{"formula": "CoPt4", "sg": "R-3m, rhombohedral", "xc": "r²SCAN", "logarithmic volume derivative of the magnetic moment": 0.29, "bulk modulus under hydrostatic loading [GPa]": 251}
{"formula": "Fe3AuN", "sg": "Pm-3m", "xc": "r²SCAN", "logarithmic volume derivative of the magnetic moment": 0.55, "bulk modulus under hydrostatic loading [GPa]": 196}
{"formula": "WMnIr6", "sg": "P4/mmm", "xc": "r²SCAN", "logarithmic volume derivative of the magnetic moment": 0.71, "bulk modulus under hydrostatic loading [GPa]": 328}
{"formula": "Y3ReO7", "sg": "C2221, orthorhombic", "xc": "r²SCAN", "logarithmic volume derivative of the magnetic moment": 0.12, "bulk modulus under hydrostatic loading [GPa]": 148}
{"formula": "hexagonal Mn3Sn", "sg": "P63/mmc", "xc": "r²SCAN", "logarithmic volume derivative of the magnetic moment": 0.57, "bulk modulus under hydrostatic loading [GPa]": 76.3, "experiment": "bulk modulus 64.5 GPa (hexagonal kagome, antiferromagnetic, single crystal, 300 K, resonant ultrasound spectroscopy)"}
{"formula": "CrCoAs", "sg": "Pnma, orthorhombic", "xc": "r²SCAN", "logarithmic volume derivative of the magnetic moment": 1.18, "bulk modulus under hydrostatic loading [GPa]": 126}
{"formula": "HfFeSn", "sg": "P-62m, hexagonal", "xc": "r²SCAN", "logarithmic volume derivative of the magnetic moment": 2.18, "bulk modulus under hydrostatic loading [GPa]": 122}
{"formula": "CoPt3", "sg": "Pm-3m, cubic", "xc": "r²SCAN", "logarithmic volume derivative of the magnetic moment": 0.48, "bulk modulus under hydrostatic loading [GPa]": 243}
{"formula": "Sc6Sn2As", "sg": "P-62m, hexagonal", "xc": "r²SCAN", "logarithmic volume derivative of the magnetic moment": 2.16, "bulk modulus under hydrostatic loading [GPa]": 76.7}
{"formula": "Sc2MnFeGe2C", "sg": "Cm", "xc": "r²SCAN", "logarithmic volume derivative of the magnetic moment": 1.84, "bulk modulus under hydrostatic loading [GPa]": 110}
{"formula": "Y2Sc3Ni2", "sg": "C2/m, monoclinic", "xc": "r²SCAN", "logarithmic volume derivative of the magnetic moment": 0.02, "bulk modulus under hydrostatic loading [GPa]": 59.7}
{"formula": "MgTi2MnIr2Ga2", "sg": "P-4m2, tetragonal", "xc": "r²SCAN", "logarithmic volume derivative of the magnetic moment": 0.55, "bulk modulus under hydrostatic loading [GPa]": 167}
{"formula": "Ti2Fe4GaAl", "sg": "P4/mmm, tetragonal", "xc": "r²SCAN", "logarithmic volume derivative of the magnetic moment": 3.57, "bulk modulus under hydrostatic loading [GPa]": 150}
{"formula": "Mn4NiAuN2", "sg": "P-6m2, hexagonal", "xc": "r²SCAN", "logarithmic volume derivative of the magnetic moment": 0.61, "bulk modulus under hydrostatic loading [GPa]": 142}
{"formula": "TiMnSi2", "sg": "Pbam, orthorhombic", "xc": "r²SCAN", "logarithmic volume derivative of the magnetic moment": 3.08, "bulk modulus under hydrostatic loading [GPa]": 155}
{"formula": "SrVMnP2", "sg": "I-4m2, tetragonal", "xc": "r²SCAN", "logarithmic volume derivative of the magnetic moment": 0.85, "bulk modulus under hydrostatic loading [GPa]": 62.1}
{"formula": "CrPt9Zn2", "sg": "P4/mmm, tetragonal", "xc": "r²SCAN", "logarithmic volume derivative of the magnetic moment": 1.04, "bulk modulus under hydrostatic loading [GPa]": 235}
{"formula": "Ba8Sb", "sg": "I4/mmm", "xc": "r²SCAN", "logarithmic volume derivative of the magnetic moment": 0.32, "bulk modulus under hydrostatic loading [GPa]": 9.0}
{"formula": "BaCr2P2", "sg": "I4/mmm, tetragonal", "xc": "r²SCAN", "logarithmic volume derivative of the magnetic moment": 0.71, "bulk modulus under hydrostatic loading [GPa]": 60.8}
{"formula": "Co3Pt4Cu", "sg": "P4/mmm, tetragonal", "xc": "r²SCAN", "logarithmic volume derivative of the magnetic moment": 0.22, "bulk modulus under hydrostatic loading [GPa]": 227}
{"formula": "DyFe4Al8", "sg": "I4/mmm, tetragonal", "xc": "r²SCAN", "remark": "4f moments left out", "logarithmic volume derivative of the magnetic moment": 1.53, "bulk modulus under hydrostatic loading [GPa]": 119}
{"formula": "LaYSi", "sg": "I4/mmm, tetragonal", "xc": "r²SCAN", "logarithmic volume derivative of the magnetic moment": 1.70, "bulk modulus under hydrostatic loading [GPa]": 57.0}
{"formula": "Ba5Si2Sb", "sg": "I4/mcm, tetragonal", "xc": "r²SCAN", "logarithmic volume derivative of the magnetic moment": -0.11, "bulk modulus under hydrostatic loading [GPa]": 27.9}
{"formula": "NiNb3Se6", "sg": "P6322", "xc": "r²SCAN", "logarithmic volume derivative of the magnetic moment": 0.51, "bulk modulus under hydrostatic loading [GPa]": 73.1}
{"formula": "La5Ni2Bi", "sg": "I4/mcm, tetragonal", "xc": "r²SCAN", "logarithmic volume derivative of the magnetic moment": -0.06, "bulk modulus under hydrostatic loading [GPa]": 47.9}
{"formula": "Bi12NiO20", "sg": "C2, monoclinic", "xc": "r²SCAN+U", "logarithmic volume derivative of the magnetic moment": 0.06, "bulk modulus under hydrostatic loading [GPa]": 49.3}
{"formula": "BiCo2O6", "sg": "P-31m, trigonal", "xc": "r²SCAN+U", "logarithmic volume derivative of the magnetic moment": 0.36, "bulk modulus under hydrostatic loading [GPa]": 189}
{"formula": "VCrSi4", "sg": "P2", "xc": "r²SCAN", "logarithmic volume derivative of the magnetic moment": 2.22, "bulk modulus under hydrostatic loading [GPa]": 194}
{"formula": "VCr", "sg": "Imma, orthorhombic", "xc": "r²SCAN", "logarithmic volume derivative of the magnetic moment": 7.57, "bulk modulus under hydrostatic loading [GPa]": 110}
{"formula": "Nb2Ni3Ge", "sg": "P63/mmc, hexagonal", "xc": "r²SCAN", "logarithmic volume derivative of the magnetic moment": 0.95, "bulk modulus under hydrostatic loading [GPa]": 213}
{"formula": "ZrCoC", "sg": "P-62m, hexagonal", "xc": "r²SCAN", "logarithmic volume derivative of the magnetic moment": 1.28, "bulk modulus under hydrostatic loading [GPa]": 235}
{"formula": "Sc2Mn2C3", "sg": "C2/m, monoclinic", "xc": "r²SCAN", "logarithmic volume derivative of the magnetic moment": 2.58, "bulk modulus under hydrostatic loading [GPa]": 152}